Formula & Space group & System & experiment & Method & Remark & Result \\
\hline
Mg2ScSn & P4/mmm & +1.2% biaxial strain in the (001) plane & - & HSE06 & - & density of states N(E) averaged over approximately E_F ± 0.2 eV 0.299 states/eV per atom; mean Fermi velocity ⟨v_F⟩ 7.895 10⁵ m/s; elastic strain energy 3.034 meV per atom; mean biaxial stress (tension positive) 1.683 GPa \\
MgBeGe2P4 & I-4 & - & - & LDA & - & formation energy from the elements -0.25 eV/atom \\
CdCN2 & R-3m & -1.5% uniaxial strain along [11-20] & unstrained CdCN2 (R-3m): volume 13.10 Å³/atom (diffraction) & optB86b-vdW & - & cell volume per atom 13.2 Å3/atom \\
InGaSe2I2 & Cm & biaxially strained by -0.75% in the (010) plane & - & r2SCAN+D3(BJ) & - & elastic strain energy 0.347 meV per atom; mean biaxial stress (tension positive) -0.230 GPa \\
Ag2HgSnSe3S & Cm & - & - & PET-OMAD-S+D3(BJ) (machine-learned potential) & - & formation energy from the elements -0.16 eV/atom \\
titanium tantalum niobium nitride TiTa3Nb2N6 & R32 & - & - & HSE03 & - & density of states N(E) averaged over approximately E_F ± 0.4 eV 0.238 states/eV per atom \\
barium gold copper arsenide Ba2AuCuAs2 & Amm2 & - & - & r²SCAN & - & a-axis lattice constant 9.166 Å; length of lattice vector b 4.476 Å; unit cell dimension c 7.746 Å; mass per unit volume 7.158 g/cm3; average nearest-neighbor distance 2.867 Å; avg. distance from Cu to its 3 NNs 2.583 Å \\
CSe2 & Cmce & - & - & LDA & doubtful: it relaxed to a cell whose proportions differ from the given one's by over 8% & min. optical phonon freq. at Γ (imag. as negative) 38.50 1/cm \\
Mg2La2Li2Si3Ge & C2 & - & - & HISS & - & calculated energy gap 0.00 eV \\
Lu10CuAu & I4/mmm & +2.4% uniaxial strain along [001], other dimensions held & - & SOGGA & - & density of states N(E) averaged over approximately E_F ± 0.4 eV 1.257 states/eV per atom; elastic strain energy 2.926 meV per atom; σ (uniaxial, tension positive) 1.896 GPa \\
Ca-Pd-Au compound Ca2PdAu & Fm-3m & - & - & AM05 & without LO-TO splitting & highest phonon wavenumber at q = 0 (without LO–TO splitting) 214 1/cm \\
germanium ditelluride & P21/c & 6 GPa & - & HSE06+D3(BJ) & - & density of states N(E) averaged over approximately E_F ± 0.4 eV 0.179 states/eV per atom \\
strontium zirconium aluminum oxide Sr2ZrAlO6 & Fm-3m & - & - & LDA & - & density of states N(E) averaged over approximately E_F ± 0.2 eV 0.452 states/eV per atom \\
sodium hafnium nitride NaHf2N3 & P-3m1 & - & - & HSE06 & without LO-TO splitting & highest phonon wavenumber at q = 0 (without LO–TO splitting) 658 1/cm \\
NaAgHgSiSeTe3 & P1 & - & - & LDA & doubtful: it includes the strain energy of another functional's geometry & formation energy from the elements -0.24 eV/atom \\
wurtzite boron arsenide & - & biaxially strained by +0.5% in the (10-10) plane & unstrained BAs (F-43m): volume 13.63 Å³/atom (diffraction) & PBEsol & - & cell volume per atom 13.7 Å3/atom \\